DFT results

## alpha-Ti(11-20) slab, 8.8 Å thin film
DFT-PBE results
E_vac − EF: 3.2 eV
observed: Ti (P63/mmc): work function 4.1 eV (approximate value, photoelectric threshold)

## orthorhombic Ag₂PdO₂(010) slab (Immm), 11.4 Å thin film
HSE03 results
E_vac − EF: 5.3 eV

## 3R-CaSi2 (R-3m), (11-20) surface, 3.8 Å film
DFT-r2SCAN results
E_vac − EF: 3.0 eV

## rutile VO₂(100) slab (P4₂/mnm), 6.8 Å thin film
DFT-r2SCAN results
E_vac − EF: 6.0 eV
observed: VO2 (P21/c): work function 4.81 eV

## tetragonal RuNiAl₂(110) slab (P4/mmm), 8.4 Å thin film
DFT-PBE results
E_vac − EF: 4.8 eV

## CoPtSi2 (Pmc21), (010) surface, 5.9 Å film
DFT-r2SCAN results
E_vac − EF: 4.7 eV

## NbN, slab cut parallel to the (11-20) plane, ca. 9 Å thick, outermost niobium exchanged for tantalum
DFT (LDA) results
E_vac − EF: 4.7 eV

## monoclinic VMoH(010) slab (Cm), 6.3 Å thin film
AM05 results
E_vac − EF: 3.5 eV

## rock-salt CdS(110) slab (Fm-3m), 5.7 Å thin film
DFT-PBEsol results
E_vac − EF: 5.0 eV
observed: CdS (P63mc): work function 5.01 eV

## orthorhombic BaPd₂SbBi(010) slab (Pmm2), 12.2 Å thin film
DFT-PBE results
E_vac − EF: 3.7 eV

## MoSSe (P63mc), sheet, 4 layers
PBE+D3(BJ) results
remark: doubtful
E_vac − EF: 5.8 eV

## NbSnS2Se2 (P2/m), sheet, 1 layer
PBE+D3(BJ) results
E_vac − EF: 5.5 eV

## WSeTe, niobium at the tungsten position in a sheet, 8.33% Nb-doped
DFT-PBE results
remark: doubtful: the k-mesh, or the interpolation on it, may be too coarse
E_vac − EF: 4.7 eV

## 3R-Nb₂CS₂, two-dimensional crystal, 2 ML
PBE+D3(BJ) results
E_vac − EF: 5.5 eV

## NbMoS₂Se₂, two-dimensional crystal
DFT-r2SCAN results
remark: doubtful
E_vac − EF: 5.8 eV

## tetragonal In(100) slab (I4/mmm), 10.1 Å thin film
DFT-PBEsol results
E_vac − EF: 3.8 eV
observed: In (I4/mmm): work function 4.12 eV

## TiFe, slab cut parallel to the (110) plane, ca. 12 Å thick, outermost iron exchanged for zinc
DFT (LDA) results
E_vac − EF: 5.0 eV

## orthorhombic CoWP(010) slab (Pnma), 3.7 Å thin film
DFT-PBEsol results
E_vac − EF: 4.6 eV

## TiCu₂, slab cut parallel to the (001) plane, ~9 Å thick, indexed on the ordered crystal's axes, outermost Cu replaced by Ru
optB88-vdW results
E_vac − EF: 4.3 eV

## orthorhombic CoFe(001) slab (Imma), 7.9 Å thin film
DFT-PBEsol results
E_vac − EF: 5.0 eV

## trigonal Te (P3121), (0001) surface, 7.9 Å film
DFT-PBEsol results
E_vac − EF: 5.0 eV
observed: Te (P3121): work function 4.8 eV (photoelectric)

## 1T-TiSe₂, two-dimensional crystal, 3 ML
DFT (LDA) results
E_vac − EF: 5.6 eV

## Heusler MnCo₂Si(110) slab, 3.9 Å thin film
DFT-PBEsol results
E_vac − EF: 4.7 eV

## hcp Al(11-20) slab, 9.9 Å thin film
DFT-PBE results
E_vac − EF: 4.1 eV
observed: Al (Fm-3m): work function 4.1 eV (gate electrode metal)

## tetragonal Ti₄O₅(100) slab (I4/m), 6.6 Å thin film
DFT (LDA) results
E_vac − EF: 2.7 eV

## monoclinic RuIr(100) slab (C2/m), 13.2 Å thin film
DFT-r2SCAN results
E_vac − EF: 5.3 eV

## B33 ZrNi (Cmcm), (010) surface, 14.8 Å film
DFT-PBEsol results
E_vac − EF: 3.6 eV

## body-centered cubic Mo(001) slab, 9.5 Å thin film
DFT-r2SCAN results
E_vac − EF: 3.8 eV
observed: work function 4.53 eV (bcc, single crystal, (001) face)

## ordered W₀.₅Mo₀.₅, slab cut parallel to the (001) plane, parent-cubic {110} orientation, thickness of about 13 Å, with replacement of the outermost molybdenum by niobium
DFT-PBEsol results
E_vac − EF: 4.7 eV

## Au (Im-3m), (110) surface, 11.5 Å film
optB88-vdW results
E_vac − EF: 5.2 eV
observed: Au (fcc, Fm-3m): work function 5.37 eV ((110) face)

## monoclinic OsRuAl₄(100) slab (C2/m), 12.5 Å thin film
DFT-HSE06 results
remark: doubtful: the k-mesh, or the interpolation on it, may be too coarse
E_vac − EF: 2.9 eV

## trigonal Ag₂CuIn(11-20) slab (P3m1), 8.9 Å thin film
DFT-PBEsol results
E_vac − EF: 4.2 eV